Computed values

Crystal & Symmetry & System & measured & Theory & Remark & Result \\
\hline
Fe2CoPdNi4 & P4/mmm & - & - & DFT-r2SCAN & - & density of states within about 0.2 eV of the Fermi level 0.595 states/eV per atom; spin polarisation near the Fermi level -53.26 %; largest spin moment on one atom 3.310 μB; orbital moment of the most magnetic element 0.054 μB \\
Al$_2$Ga$_3$N$_3$P$_2$ & Cm & - & - & DFT-r2SCAN & - & volume 14.2 Å³/atom \\
Ag$_2$Au$_9$Cu & C2/m & - & - & HISS & - & calculated band gap 0.00 eV \\
Heusler MnRu$_2$Sb & - & - & a = 6.201 Å (L21, 298 K) & DFT-PBEsol & - & lattice constant a 6.161 Å; density 10.76 g/cm³; mean distance to the nearest neighbour 2.668 Å \\
GdMnRuSn$_2$ & I$\bar{4}$m2 & - & - & PBEsol+DMFT & 4f levels left out & calculated band gap 0.00 eV \\
Se$_4$TaTi & P2/m & - & - & rev-vdW-DF2 & - & mean distance from the Ti site to its 6 nearest neighbours 2.567 Å \\
IrNiCu2 & C2/m & - & - & DFT-HSE06 & - & energy of formation 0.10 eV/atom \\
C$_3$MoTaTi & P3m1 & at p = 8 GPa & - & vdW-DF3-opt2 & - & volume 10.2 Å³/atom \\
Au$_3$Nb & Pmmn & - & - & optB88-vdW & - & volume 17.8 Å³/atom \\
Al$_3$ReSc$_2$Ti$_2$ & I$\bar{4}$m2 & - & - & DFT-r2SCAN & - & volume 17.0 Å³/atom \\
monoclinic aluminium niobate & C2/m & +1.6% strain along [010], no Poisson relaxation & - & PET-OMat-S (machine-learned potential) & - & energy relative to the unstrained cell 2.861 meV/atom; uniaxial stress, positive in tension 4.681 GPa \\
Co$_4$GaNi$_3$ & I4/mmm & +0.5% (001) biaxial strain & - & DFT-PBEsol & - & density of states within about 0.2 eV of the Fermi level 1.191 states/eV per atom; spin polarisation near the Fermi level -66.08 %; largest spin moment on one atom 1.456 μB; energy relative to the unstrained cell 0.481 meV/atom; mean in-plane stress, positive in tension 1.366 GPa \\
beryllium selenide & P6$_3$/mmc & at p = 8 GPa & - & HISS & - & mean electron mass 0.37 m_e \\
Ag$_6$AuPtSc$_4$ & I4mm & - & - & PET-OMat-S (machine-learned potential) & - & bulk modulus 95 GPa \\
Cr & Im-3m & - & volume = 11.99 Å³/atom (diffraction) & r²SCAN+rVV10 & - & volume 11.1 Å³/atom \\
Ag$_2$O$_4$SiZn & Pc & +1.6% (001) biaxial strain & - & DFT-r2SCAN & doubtful & hole mass (harmonic mean over directions) 3.363 m_e \\
Br$_4$Cs$_2$I$_2$Nb & I4/mmm & - & - & PET-OMat-S (machine-learned potential) & - & energy of formation -1.37 eV/atom \\
Cu$_6$Fe$_2$S$_8$Sn & P$\bar{4}$m2 & +1.5% (001) biaxial strain & - & PBEsol+DMFT & not the ground state & largest lasting moment of a d shell in the paramagnet 2.784 μB; largest instantaneous moment of a d shell 2.970 μB \\
Re$_4$Ta$_2$W & C2/m & - & - & DFT-HSE06 & - & energy of formation -0.19 eV/atom \\
MgRu$_4$Ti$_3$ & R$\bar{3}$m & -1% (0001) biaxial strain & - & DFT-r2SCAN & - & volume 14.3 Å³/atom \\
Mg$_2$PbSe$_2$Te & Immm & +2.25% strain along [001], no Poisson relaxation & - & DFT-r2SCAN & - & mean electron mass 0.32 m_e \\
Ga$_5$IrU & P4/mmm & - & - & WC & - & density of states within about 0.2 eV of the Fermi level 0.569 states/eV per atom \\
AlCa$_2$Ir$_2$ & Immm & +1.5% strain along [001], no Poisson relaxation & - & DFT-PBEsol & - & density of states within about 0.2 eV of the Fermi level 0.474 states/eV per atom; energy relative to the unstrained cell 1.701 meV/atom; uniaxial stress, positive in tension 1.814 GPa \\
Rh2CoPtAl4 & R-3m & -2% biaxial strain in the (0001) plane & - & HISS & - & calculated band gap 0.00 eV \\
AgAsAuMnTe$_4$ & I$\bar{4}$ & - & - & AM05 & doubtful: it includes the strain energy of another functional's geometry & energy of formation 0.06 eV/atom \\
Na4UO5 & I4/m & - & - & DFT-r2SCAN & without LO-TO splitting & top optical phonon 676 cm-1 \\
benitoite-type BaO$_9$Si$_4$ & - & - & - & DFT-PBEsol & - & shear modulus (Hill average) 75.93 GPa; Young's modulus (Hill average) 192.9 GPa; elastic constant C11 230.1 GPa; elastic constant C12 74.74 GPa; elastic constant C13 92.56 GPa \\
BaSr2Hg4 & Immm & -4.5% biaxial strain in the (001) plane & - & PET-OMat-S (machine-learned potential) & - & volume 33.1 Å³/atom \\
NiPtO3 & R-3 & - & - & DFT-HSE06 & - & calculated smallest direct gap 3.657 eV; largest spin moment on one atom 1.706 μB \\
CuInSn & P4mm & at p = 4 GPa & - & DFT-PBEsol & - & density of states within about 0.2 eV of the Fermi level 0.396 states/eV per atom \\
Ba$_6$O$_8$Sn & Fm$\bar{3}$m & - & - & DFT-r2SCAN & - & volume 20.9 Å³/atom \\
Fe$_6$Mn$_5$Si & Immm & - & - & MACE-MPA-0 (machine-learned potential) & - & energy of formation -0.06 eV/atom \\